Calculated properties

According to DFT (LDA), beta-quartz germanium dioxide (P6_222, #180) (remark: doubtful: it includes the strain energy of another functional's geometry) has a total energy with respect to the P63/mmc structure of -74.11 meV atom⁻¹.

At the DFT-PBEsol level, Ag2MgSiS4 (I-4, #82) (+3% equibiaxial strain in (001)) shows an atomic volume of 21.3 Å³ per atom.

At the SevenNet-l3i5 (machine-learned potential) level, SrCaRu2O6 (I-42m) (+3% biaxial strain in the (001) plane) shows an atomic volume of 12.5 Å³ per atom.

According to DFT (LDA), KScTi2O6 (Amm2) has an electron effective mass m* of 4.84 m_e.

According to DFT (r2SCAN), 4H-silver (P6_3/mmc, #194) (relaxed from P63/mmc) has a DOS near EF (about ±0.2 eV) of 0.263 states/eV per atom.

At the DFT-PBE level, Al2W (Fm-3m, #225) (cell parameters taken from TaAl2) shows a ⟨vF⟩ of 3.378 10⁵ m/s.

According to Stillinger-Weber (force field), Cd2SSe (P3m1, #156) (P = 1.5 GPa) has an atomic volume of 25.6 Å³ per atom.

According to DFT-PBE, zinc germanium arsenide (ZnGeAs2) (P-4m2, #115) (remark: doubtful) has a DOS near EF (about ±0.2 eV) of 0.068 states/eV per atom.

According to DFT-PBE, VNbTaZrC4 (R3m, #160) (+3% equibiaxial strain in (0001)) (remark: doubtful: it includes the strain energy of another functional's geometry) has a strain energy per atom of 13.54 meV atom⁻¹.

According to DFT-PBEsol, Pd4Pt (R-3m, #166) (uniaxially strained by -1% along [0001]) has a lattice constant a of 2.752 Å, a c lattice constant of 33.35 Å, a crystallographic density Dx of 14.13 g/cc, an avg. NN distance rNN of 2.727 Å, a smallest first-neighbour distance of palladium of 2.722 Å and a maximum distance from Pd to its first-shell neighbors of 2.752 Å.

According to PET-OMat-S (machine-learned potential), AuCoCu2P2 (Pmn2_1, #31) (remark: without LO-TO splitting) has a highest-frequency Γ mode without LO–TO splitting of 380 cm⁻¹.

According to DFT-PBE, LT-PtTiGe (uniaxially strained by +2.4% along [001]) has a static εr of 25.2.

At the DFT-PBEsol level, HfMoN2F2 (P-4m2) shows an atomic volume of 10.8 Å³ per atom.

According to PBE+SOC, rock-salt hafnium carbide (Fm-3m, #225) (uniaxially strained by +0.5% along [001]) has an atomic volume of 12.6 Å³ per atom.

According to PET-MAD-S 1.6 (machine-learned potential), BiTl (R-3m, #166) has a ΔEf of 0.05 eV atom⁻¹.

At the DFT-PBEsol level, NbTi3Si2Ge2 (Pmmm) (+1.5% shear strain between [001] and [010]) shows a DOS near EF (about ±0.2 eV) of 0.612 states/eV per atom, a strain energy per atom of 0.089 meV atom⁻¹ and a shearing stress of 0.111 GPa.

According to DFT-PBEsol, Pd3As2Se2 (C2/m, #12) (under +5.4% shear between [010] and [001]) has an avg. NN distance rNN of 2.489 Å, a smallest first-neighbour distance of palladium of 2.465 Å and a maximum distance from Pd to its first-shell neighbors of 3.210 Å.

According to DFT-PBEsol, Be2MgN2 (P-3m1, #164) has an atomic volume of 7.6 Å³ per atom. When it is measured, the volume is 7.70 Å³/atom (diffraction).

At the optB88-vdW level, AlCuI3Br (Cm, #8) (remark: doubtful: it includes the strain energy of another functional's geometry) shows a ΔEf of -0.83 eV atom⁻¹.

According to DFT-PBE, VNbN2 (Pmm2) has a DOS near EF (about ±0.2 eV) of 0.133 states/eV per atom.

According to PBE0@PBE, GaInPAs (R3m, #160) (-0.75% equibiaxial strain in (0001)) has a theoretical lowest direct bandgap of 1.488 eV.

At the DFT-PBEsol level, Hg2CdSeTe2 (P3m1, #156) shows a crystallographic density Dx of 7.200 g/cc, an avg. NN distance rNN of 2.735 Å, a lattice constant a of 4.519 Å, a c lattice constant of 11.06 Å and a ⟨dNN⟩ (Hg site, 4-fold coordination) of 2.754 Å.

According to HSE03, Ga5PAs4 (R3m) (+1% biaxial strain in the (0001) plane) has a theoretical lowest direct bandgap of 1.236 eV. As measured, unstrained Ga5PAs4 (alloy, F-43m) has a band gap of 1.62 eV (300 K).

At the DFT (LDA) level, CrWTaAsP2 (Cm, #8) shows a ΔEf of -0.50 eV atom⁻¹.